At the QSGW level, ZrGeTe$_{4}$ in Cmc2$_{1}$ (r2SCAN+rVV10 optimized structure) shows a calculated least direct gap of 1.00 eV.

At the rVV10 level, Ba4B11O20F in Cmc21 shows a calculated least direct gap of 4.69 eV.

At the G₀W₀@HSE06 level, cubic BaZrO3 in Pm-3m (on the r2SCAN structure) shows a calculated least direct gap of 5.89 eV. Experiment gives it a smallest direct gap of 4.89 eV (cubic perovskite, UV-visible transmittance).

According to HSE06+D3, Magnéli phase Ti$_{4}$O$_{7}$ has a calculated least direct gap of 1.36 eV.

At the HSE06 hybrid DFT level, ZnTa$_{2}$O$_{6}$ in P4$_{2}$/mnm shows a calculated least direct gap of 4.51 eV. Experiment gives ZnTa2O6 (Pbcn) a band gap of 4.36 eV.

At the PBE+D3 level, RuGa$_{2}$ in Fddd shows a calculated least direct gap of 0.91 eV.

At the r²SCAN0 level, Na$_{2}$CdGe$_{2}$S$_{6}$ in Cc (based on the r2SCAN crystal structure) shows a calculated least direct gap of 4.39 eV.

At the r²SCAN+D3 level, RbCaF$_{3}$ in Pm$\bar{3}$m shows a calculated least direct gap of 7.62 eV. When it is measured, the band gap is 10.9 eV.